We ran LAK on lead tin titanium oxide (Pb2SnTiO6) (P4mm) and found that its volume is 13 Å³/atom.
When ordered Sn0.25Ge0.75 (P3m1) is calculated with HSE06 (remark: doubtful: the k-points may have missed a band edge, or a crossing of bands), the theoretical band gap is 0.2 eV.
When rock-salt TiC (Fm-3m) is calculated with optB88-vdW (remark: without LO-TO splitting), the top optical phonon is 504 cm-1.
We ran PBE on orthorhombic PtSi (Pnma) and found that its volume is 15 Å³/atom. Experiment gives PtSi (Pnma) a volume of 14.95 Å³/atom (diffraction).
When rhenium telluride (ReTe2) (Pa-3) (+0.8% isotropic strain within the (110) plane) is calculated with PBE, the density of states within about 0.4 eV of the Fermi level is 0.926 states/eV per atom, the spin polarisation near the Fermi level is -35.32 %, the largest spin moment on one atom is 0.546 μB, the energy relative to the unstrained cell is 1.912 meV/atom and the mean in-plane stress, positive in tension is 1.649 GPa.
We ran PBE on iridium nickel silicide (IrNi3Si4) (R3) and found that its density of states within about 0.2 eV of the Fermi level is 0.268 states/eV per atom.
We ran PBE on tantalum vanadium nitride (TaVN2) (P-6) (remark: doubtful) and found that its density of states within about 0.4 eV of the Fermi level is 0.248 states/eV per atom.
When half-Heusler TiCoSb (F-43m) is calculated with SevenNet-0 (machine-learned potential), the volume is 17 Å³/atom.